Simulation summary

When perovskite GdScO3 is calculated with PBEsol ΔSCF, scaled to measurement, the position of the lowest-energy 4f-5d absorption band of trivalent cerium is 3.55 eV and the Ce³⁺ 5d → 4f emission band position is 2.97 eV.